Computed values

ordered Mg0.5Zn0.5S (space group I-42d), +3% strain along the [110] axis, no transverse cell relaxation
functional: DFT-r2SCAN
min. optical phonon freq. at Γ (imag. as negative): 104.7 cm^-1

AlRhF6 (space group R-3), -1.5% uniaxial deformation along [1-100]
functional: DFT-r2SCAN
remark: without LO-TO splitting
highest Γ-point phonon frequency: 658 cm^-1

MgGa2TiO6 (space group R3)
functional: DFT-r2SCAN
min. optical phonon freq. at Γ (imag. as negative): 157.8 cm^-1

BaSr2S3 (space group Immm)
functional: HSEsol
computed band gap: 2.6 eV

fcc iridium (space group Fm-3m), -0.75% uniaxial deformation along [111]
functional: DFT-PBEsol
bulk resistivity at room temperature: 4 μΩ·cm
measured: unstrained Ir (Fm-3m): resistivity = 5.3 μΩ cm (293 K)

LaY3Fe4C4 (space group I4mm)
functional: DFT (LDA)
near-Fermi-level density of states (DOS, window half-width ≈ 0.4 eV): 0.826 states/eV per atom

In6As5Sb (space group P-4m2)
functional: GFN1-xTB (tight binding)
min. optical phonon freq. at Γ (imag. as negative): -27.45 cm^-1

InAl5Sb6 (space group C222)
functional: rMGGAC
remark: doubtful: the run may have ended in a false, metastable or unconverged electronic or spin state
computed band gap: 1.8 eV

KInC2O6 (space group R-3), ε_biax = +1.6% in the (0001) plane, all other strains zero
functional: TM
computed minimum direct band gap: 4.103 eV

RhPt2Al4 (space group R-3m)
functional: DFT-PBEsol
atomic volume: 15 A^3/atom

AlP (space group P42/mnm), +3% biaxial strain in the (100) plane
functional: GFN1-xTB (tight binding)
atomic volume: 23 A^3/atom

Al4SiC4 (space group P6_3mc), (0001) in-plane biaxial strain of -0.75%
functional: DD-PBE0
computed minimum direct band gap: 2.675 eV
measured: unstrained Al4SiC4 (hexagonal wurtzite-type Al4SiC4, P63mc): smallest direct gap = 3.2 eV (phase modulated spectroscopic ellipsometry)